(10-10) hexagonal Ca2Pt8Si surface in #187 by the study of adsorption in HSE06 (starting from r²SCAN's structures) -> HSE06 ΔE_ads(H) -1.288 eV, HSE06 adsorption energy of CO -2.28 eV, atomic hydrogen adsorption energy minus CO adsorption energy with the HSE06 hybrid functional 1.00 eV
Ca2BiCrO6 in P21/c by r²SCAN+U -> bulk modulus 156 GPa
ZnWO4 in P2/c by r²SCAN -> atomic volume 11.0 Å^3/atom [expt.: volume = 11.07 Å³/atom (293 K, diffraction)]
orthorhombic HfZr2N4 in #63 by r²SCANh -> atomic volume 12.1 Å^3/atom
chalcopyrite MgSnP2 by HSE06 -> theoretical band-gap energy 2.14 eV
rhombohedral Mo6Co7 in #166 by r²SCAN -> bulk modulus 236 GPa
SmBi3O6 in Ia-3 by r²SCAN -> crystallographic density Dx 8.58 g/cm3, E_hull (compound itself excluded from the hull) 78 meV per atom
monoclinic Rh2Pt5 in #12 by r²SCAN -> net magnetic moment μ 0.57 μ_B/atom